DFT results

## AlPt2CaGe (P4/nmm, no. 129), neutral germanium-on-aluminum antisite, 30-atom simulation cell
DFT-PBEsol results
density of states within about 0.4 eV of the Fermi level: 0.520 states/eV per atom

## In3Ga5P6As2 (R3m), neutral In vacancy (site 2 of 3), 48-atom cell
r²SCAN+rVV10 results
largest spin moment on one atom: 0.425 μB

## ordered Mg0.25Cd0.75Se0.25Te0.75 (Amm2, no. 38), neutral tellurium vacancy (next to 3 Cd and 1 Mg), vs. pure elements, 32 atoms/cell
BEEF-vdW results
remark: doubtful: it includes the strain energy of another functional's geometry
formation energy: 2.3 eV

## ZnCa2SrO4 (Cmcm, no. 63)
DFT-HSE06 results
remark: doubtful: it includes the strain energy of another functional's geometry
formation energy: -2.6 eV/atom

## Al2Ti4HfC3 (R3m, no. 160), silicon substituting for aluminum (next to 6 Al, 3 Hf and 3 Ti), 1-in-8 replacement
DFT-r2SCAN results
lattice constant a: 3.108 Å
lattice constant c: 48.63 Å
mean distance from the doped site to its 12 nearest neighbours: 2.993 Å
change in volume per atom: -0.802 %

## GaSI (Pmn21, no. 31)
DD-PBE0 results
theoretical band gap: 2.4 eV

## HfSe3 (P21/m, no. 11)
r²SCAN+rVV10 results
lattice constant a: 5.404 Å
lattice constant b: 3.726 Å
lattice constant c: 9.463 Å
β of the conventional cell: 97.63 °
expt.: a = 5.379 Å (295 K, powder X-ray diffraction, on the paper's own axes)

## LaZr2Ga2 (I4/mmm), neutral Ga-on-La antisite, 25-atom cell, from the pure elements
DFT-HSE06 results
remark: doubtful: it includes the strain energy of another functional's geometry
formation energy: 3.3 eV

## NbO2I, two-dimensional structure
DFT-PBEsol results
electron affinity: 4.8 eV

## BaSr2Cu (R-3m)
DFT-r2SCAN results
density of states within about 0.2 eV of the Fermi level: 1.052 states/eV per atom
mean Fermi velocity: 2.604 10⁵ m/s

## Cu2Pt7Ca3 (C2/m, no. 12)
DFT-r2SCAN results
lattice constant a: 9.324 Å
lattice constant b: 5.383 Å
lattice constant c: 9.052 Å

## Zr3Nb2N5 (C2/m), (100) surface, 13.8 Å film
DFT-HSE06 results
remark: doubtful: it includes the strain energy of another functional's geometry
surface energy: 2.6 J/m2

## Sn3TiS2Se6 (P3m1, no. 156), aluminum substituting for titanium, 1-in-4 replacement
r²SCAN+D3(BJ) results
substitution energy: 1.9 eV

## Zn3Cd2MgTe6 (Pmm2, no. 25), neutral zinc vacancy (site 3 of 3), 24-atom simulation cell
r²SCAN+D4 results
remark: doubtful
net spin moment of the cell: 0.303 μB
largest spin moment on one atom: 0.078 μB

## Ni2TaTe3, cobalt substituting for nickel (9-fold site) in a sheet, 1-in-12 replacement
WC results
remark: doubtful: it includes the strain energy of another functional's geometry
substitution energy: 0.4 eV

## Sc2Ge (P4/nmm), (101) surface, 10.6 Å film
DFT-HSE06 results
work function: 2.4 eV

## CuAuV4C2 (P-6m2, no. 187)
DFT-PBEsol results
formation energy: -0.4 eV/atom

## Ca2Zn3Ge (Pmc21)
BEEF-vdW results
density of states within about 0.4 eV of the Fermi level: 0.375 states/eV per atom

## Sn3S4Se2 (C2/m, no. 12)
r²SCAN+D3(BJ) results
lattice constant a: 19.28 Å
lattice constant b: 3.717 Å
lattice constant c: 6.066 Å
density: 4.908 g/cm³
mean distance to the nearest neighbour: 2.594 Å
β of the conventional cell: 90.74 °

## AlZnTi2 (P4/mmm, no. 123)
r²SCAN+D3(BJ)-ATM results
density of states within about 0.4 eV of the Fermi level: 0.869 states/eV per atom

## ordered Mg0.5Cd0.125Zn0.375O (P1, no. 1), neutral zinc vacancy (site 2 of 3), vs. pure elements, 32 atoms/cell
DFT-PBEsol results
formation energy: 5.7 eV

## GaMg4Ba5 (P4/mmm, no. 123)
SG4 results
theoretical band gap: 0.0 eV

## LaYNiCu (Amm2), (010) surface, 11.3 Å film
DFT (LDA) results
work function: 3.4 eV

## Zn2MgO3 (P-3m1, no. 164), silver substituting for zinc (site 2 of 2), 1-in-16 replacement
B1WC results
theoretical widest gap near the Fermi level: 1.025 eV
theoretical gap between filled and empty levels: 0.000 eV
net spin moment of the cell: 1 μB
largest spin moment on one atom: 0.356 μB
expt.: Zn2MgO3 (alloy, P63mc): band gap = 3.99 eV (film, optical transmission)